Simulation summary

When S3 Te1 Zn4 (Pm, #6) is calculated with rVV10, the volume per atom is 23.1 A^3/atom.
We ran WC on Pd1 Ru1 Sc2 (P4/mmm, #123) and found that its DOS near EF (about ±0.2 eV) is 0.314 states/eV per atom and its Fermi velocity averaged over the Fermi surface is 4.944 10⁵ m/s.
We ran HISS on Ba2 O8 Sn3 (C2/m, #12) ((001) in-plane biaxial strain of +1.5%) and found that its theoretical Eg is 4.87 eV.
When F8 Mg1 Y2 (C2/m, #12) is calculated with HSE06, the theoretical smallest direct gap is 9.577 eV.
When La2YFe3Si6 (C2/m) (+1.12% shear strain between [100] and [010]) is calculated with r2SCAN (remark: without LO-TO splitting), the maximum zone-center phonon frequency (no LO-TO splitting) is 390 cm-1.
We ran r2SCAN on Al2 Ba1 O4 (P6₃22, #182) ([11̄00] axis strained uniaxially by +0.75%) and found that its strain energy is 0.294 meV per atom and its applied uniaxial stress (σ > 0 for tension) is 0.845 GPa.
When Co1 K1 Se2 (R3̄m, #166) is calculated with r2SCAN, the volume per atom is 21.2 A^3/atom.
When Pd1 Si1 Ti1 (P6₃mc, #186) is calculated with r2SCAN, the volume per atom is 15.2 A^3/atom.
In the lab, Ir (Fm-3m) shows an electron–phonon coupling constant of 0.35 (fcc). We ran r2SCAN on Ir and found that its EPC constant λ is 0.425 and its mean free path of electrons at 300 K is 8.621 nm.
In experiments on unstrained Cu2ZnSnSe4 (I-42m), the volume is 22.93 Å³/atom (diffraction). We ran PBEsol on stannite Cu₂ZnSnSe₄ ([110] axis strained uniaxially by -1.6%) and found that its volume per atom is 22.5 A^3/atom.
We ran r2SCAN on Al1 Ga3 In1 Sb5 (R3m, #160) and found that its volume per atom is 30.2 A^3/atom.
We ran PBEsol on Pt2 Sc1 Si2 (I4/mmm, #139) (remark: doubtful: the cell is unstable against strain in DFT) and found that its elastic stiffness c11 is 147.0 GPa, its elastic stiffness c12 is 172.3 GPa, its elastic stiffness c13 is 164.0 GPa, its elastic stiffness c33 is 288.3 GPa and its elastic stiffness c44 is 53.45 GPa.